Experimentally, BaCl2 (Pnma) has a volume of 29.24 Å³/atom (diffraction). r2SCAN predicts that orthorhombic BaCl2 has a cell volume per atom of 29.6 A^3/atom.